DFT results

DFT-PBE gives SnSi7Ge8 (Cm) a cell parameter a of 13.29 Å, a lattice parameter b of 4.009 Å, a unit-cell parameter c of 13.90 Å, a ρ of 4.079 g/cc, a ⟨d_NN⟩ of 2.431 Å and a conventional-cell β of 99.97 degrees. DFT-PBE predicts that magnesium germanium nitride (R3m, No. 160) (+2% biaxial strain in the (0001) plane) has a lattice strain perpendicular to the (0001) planes of -0.722 %. DFT-PBEsol gives TaZrC2 (R-3m, No. 166) a V/N of 11.8 A^3/atom. DFT-PBEsol gives LaPt2GeSi (Pmm2) a cell parameter a of 4.321 Å, a lattice parameter b of 4.324 Å, a unit-cell parameter c of 9.910 Å, a ρ of 11.30 g/cc, a ⟨d_NN⟩ of 2.622 Å and a minimum distance from Si to its nearest neighbors of 2.430 Å. GFN1-xTB (tight binding) gives Al4P3As (Cm, No. 8) a V/N of 21.4 A^3/atom. PET-OMat-S (machine-learned potential) predicts that YScAlN3 (P3m1, No. 156) has an arithmetic mean of the Voigt and Reuss shear moduli of 105.8 GPa, an isotropic Young's modulus in the Voigt–Reuss–Hill (VRH) scheme of 266.6 GPa, an elastic constant C11 of 342.8 GPa, an elastic constant C12 of 127.4 GPa, an elastic constant C13 of 82.52 GPa and an elastic constant C33 of 400.1 GPa. DFT (r2SCAN) predicts that TaMo5N6 (P3m1, No. 156) has a ρ of 8.540 g/cc, a ⟨d_NN⟩ of 1.968 Å, a cell parameter a of 3.015 Å, a unit-cell parameter c of 18.39 Å and an average nearest-neighbor distance at the 4-coordinate Mo site of 2.032 Å. PBE+D3(BJ) predicts that CaMg2Sb2 (P-3m1) has a K_0 of 45 GPa. MACE-MPA-0 (machine-learned potential) predicts that In2AlSbAs2 (P3m1, No. 156) has an E_f of -0.21 eV atom⁻¹. DFT (r2SCAN) predicts that manganese aluminum oxide spinel (remark: not the ground state) has a ρ of 4.172 g/cc, a ⟨d_NN⟩ of 1.936 Å, a cell parameter a of 8.196 Å and an average nearest-neighbor distance at the 6-coordinate Al site of 1.924 Å. Measurements on it find a density of 4.08 g/cm³ (spinel, X-ray density) and a = 8.26 Å (spinel). LAK gives rock-salt lead(II) selenide a V/N of 31.3 A^3/atom. When PbSe (Fm-3m) is measured, the volume is 28.67 Å³/atom (298 K, diffraction). DFT (LDA) gives TaWAl10 (P312) (remark: doubtful: it includes the strain energy of another functional's geometry) an E_f of -0.17 eV atom⁻¹. DFT (LDA) gives Al2TeSe (P-6m2, No. 187) (+4.5% shear strain between [11-20] and [0001]) (remark: doubtful: it includes the strain energy of another functional's geometry) an elastic strain energy of 1.096 meV per atom. GW (G₀W₀@PBE) predicts that CdZnSe2 (R3m, No. 160) has a computed smallest valence-to-conduction band gap at the same k-point of 1.546 eV. In experiments on CdZnSe2 (alloy, F-43m), the band gap is 2.1 eV (experimental value quoted from Adachi's 2009 compilation). DFT-PBE gives MnFeC2O6 (R-3, No. 148) an E_f of -1.33 eV atom⁻¹. PET-MAD-S 1.6 (machine-learned potential) predicts that TaSi3C4 (P3m1) has a V/N of 11.3 A^3/atom. RPBE predicts that Zn2InScO5 (P63/mmc, No. 194) has a computed bandgap of 1.91 eV. TPSS predicts that Co3NiSi8 (Pmmm, No. 47) has a DOS near E_F (about ±0.4 eV) of 0.270 states/eV per atom. MACE-MPA-0 (machine-learned potential) gives titanium orthosilicate (F-43m, No. 216) a min. optical phonon freq. at Γ (imag. as negative) of -57.96 1/cm. DFT-PBE gives Al4PAs2Sb (Amm2, No. 38) a V/N of 24.4 A^3/atom. DFT-PBE predicts that InAlSbAs (Pmm2, No. 25) has a V/N of 29.7 A^3/atom. DFT-PBE gives a 2D slab of lead dichloride an electron affinity χ of 4.30 eV. PET-OMat-S (machine-learned potential) predicts that Co2NiSi6 (P-3m1) has a V/N of 12.9 A^3/atom. vdW-DF-cx predicts that Al2NP (P-6m2, No. 187) has a min. optical phonon freq. at Γ (imag. as negative) of -281.6 1/cm.